Computed values

Compound	Symmetry	System	Method	Remark	Result	experimental value
cubic HfFeRhIn	F-43m	-	GGA-PBEsol	without LO-TO splitting	highest optical phonon frequency at Γ 215 1/cm	-
tetragonal Cu5Al4	I4/mmm	-	DFT-LDA	-	DOS within ~0.2 eV of EF 0.338 states/eV per atom	-
tetragonal RbGeO	I4/mmm	-	GGA-PBEsol	-	ΔHf -0.88 eV atom⁻¹	-
orthorhombic Cs2PdS2	Immm	-	r2SCAN meta-GGA	-	ΔHf -1.06 eV atom⁻¹	-
monoclinic Mo2WMn6Si3	C2/m	-	AM05	-	DOS within ~0.4 eV of EF 0.592 states/eV per atom	-
rhombohedral BaOsF6	R-3m	under 10 GPa	r2SCAN meta-GGA	-	computed electronic band gap 0.61 eV	-
orthorhombic TiCo6Al6	Immm	-	r2SCAN meta-GGA	-	cell volume per atom 13.0 Å^3/atom	-
tetragonal BaCaTe2	P4/mmm	-	GGA-PBEsol	-	cell volume per atom 37.1 Å^3/atom	-
GeGaBiSe	P3m1	on the lattice of GeGaSbSe	r2SCAN+D3(BJ)	doubtful: the gap is so narrow that the bands may be crossed or inverted	computed minimum direct band gap 0.136 eV	-
tetragonal TlLiHgTe2	I-4m2	-	r2SCAN meta-GGA	doubtful	CBM effective mass 0.49 mₑ	-
CoPt3	Pm-3m	-0.75% uniaxial strain along [110]	BEEF-vdW	-	max. atomic spin moment ms 2.036 μ_B; uniaxial tensile stress (negative in compression) -1.870 GPa	unstrained CoPt3 (Pm-3m): ordered moment 1.64 μB (for Co, polarized neutron diffraction)
NbCo3Al2	P4/mmm	-	GGA-PBEsol	-	cell length a 2.775 angstrom; c 9.375 angstrom; D_calc 7.446 g cm⁻³; avg. NN distance rNN 2.472 angstrom	-
hexagonal Hf2N2Se	P63/mmc	-	BEEF-vdW	-	incompressibility 158 GPa	-
orthorhombic Sr3Pb2O7	Cmcm	-	N12	doubtful: it includes the strain energy of another functional's geometry	ΔHf -1.83 eV atom⁻¹	-
Cd4CuO5	I4/m	-	HSE06 hybrid DFT	-	max. atomic spin moment ms 0.742 μ_B	-
orthorhombic tridymite (silica)	C2221	+1% axial strain in the [100] direction	HSE06 hybrid DFT	-	CBM effective mass 0.55 mₑ	SiO2 (amorphous): electron mass 0.5 m_e (film, tunnelling effective mass, thermally grown thin oxide, Fowler-Nordheim tunnelling)